Hf₄ZrTiN₄O₆ (Cm), at 6 GPa | GGA-PBEsol | volume: 13.0 Å³ per atom
ScNi (Pm3̄m) | SCAN | volume: 15.5 Å³ per atom [experiment: volume = 15.94 Å³/atom (diffraction)]
Ni2Ge (P63/mmc) | GGA-PBEsol | volume: 11.4 Å³ per atom
NaAgC₂N₂ (R3̄m) | DFT-LDA | volume: 15.4 Å³ per atom [experiment: NaAgC2N2 (C2/c): volume = 17.61 Å³/atom (diffraction)]